Crystal & Space group & System & Functional & Remark & Result & experimental value \\
\hline
CuZnS2O8 & C2/m & - & PBEsol+DMFT & - & largest long-lived d-shell local moment in the paramagnetic state 0.962 Bohr magnetons; largest equal-time local magnetic moment of any d shell 0.985 Bohr magnetons & - \\
PdAu$_{6}$Sn intermetallic & I4/mmm & in the unit cell of PdAu$_{6}$Ga & DFT (PBEsol) & - & second-order elastic constant C$_{33}$ 237.4 GPa; second-order elastic constant C$_{44}$ 60.69 GPa; VRH Poisson's ratio 0.402; longitudinal acoustic velocity (polycrystalline average) 3.838 km/s; transverse sound velocity v$_{t}$ of the polycrystalline aggregate 1.555 km/s; elastic-constant Debye temperature T$_{D}$ 206.1 K & - \\
Pd$_{4}$CuIn intermetallic & F$\bar{4}$3m & in the unit cell of Ni$_{4}$CuIn & HSE06 hybrid DFT & - & density of states within about 0.2 eV of the Fermi energy 0.412 states/eV per atom & - \\
CSe2 & P42/mnm & - & HSE06+D3 & - & calculated density 2.638 g/cm³; average nearest-neighbor distance 1.686 Å; lattice parameter along the a axis 5.794 Å; length of lattice vector c 6.374 Å; mean radius of the first coordination shell around the selenium site 1.686 Å & - \\
CaIr2In9 & P6/mmm & - & MACE-MPA-0 (machine-learned potential) & - & Hill-averaged shear modulus G$_{H}$ 16.19 GPa; isotropic Young's modulus in the Voigt–Reuss–Hill (VRH) scheme 44.24 GPa; second-order elastic constant C$_{11}$ 89.37 GPa; second-order elastic constant C$_{12}$ 67.97 GPa; second-order elastic constant C$_{13}$ 38.67 GPa; second-order elastic constant C$_{33}$ 57.79 GPa & - \\
Y$_{4}$Co$_{2}$InGa$_{3}$ intermetallic & Cm & ε_[010] = +3%, uniaxial & r2SCAN meta-GGA & doubtful & lattice parameter along the a axis 10.70 Å; cell length b 4.110 Å; length of lattice vector c 10.58 Å; shortest Co–X distance (X in the first shell) 2.413 Å; longest Co bond length in the first coordination shell 3.154 Å & - \\
Hg2Pb2SSe3 & P3m1 & - & SOGGA11 & - & calculated direct band gap 0.901 eV & - \\
PdAgZnGa & F-43m & - & PET-OMat-S (machine-learned potential) & - & Hill-averaged shear modulus G$_{H}$ 24.54 GPa; isotropic Young's modulus in the Voigt–Reuss–Hill (VRH) scheme 68.42 GPa; second-order elastic constant C$_{11}$ 118.2 GPa; second-order elastic constant C$_{12}$ 102.1 GPa; second-order elastic constant C$_{44}$ 49.48 GPa; VRH Poisson's ratio 0.394 & - \\
Li$_{2}$HgGeS$_{3}$Se & P1 & P1 atomic arrangement with 50% mixed pairs & HSE06 hybrid DFT & - & energy per atom referenced to the Cm atomic arrangement 9.133 meV atom⁻¹ & - \\
silver hafnium nitride (AgHf$_{2}$N$_{3}$) & P$\bar{3}$m1 & - & DFT-LDA & - & hole effective mass (harmonic mean over directions) 0.895 mₑ & - \\
tantalum oxide (Ta$_{2}$O$_{5}$) & C2/m & 12 GPa & HSE06 hybrid DFT & - & average volume per atom 12.7 Å3/atom & Ta2O5 (Pmmm) at ambient pressure: volume 12.73 Å³/atom (diffraction) \\
lutetium fluoride (LuF$_{3}$) & Pmmn & - & PBE0-1/3 & - & calculated band gap E$_{g}$ 10.44 eV & - \\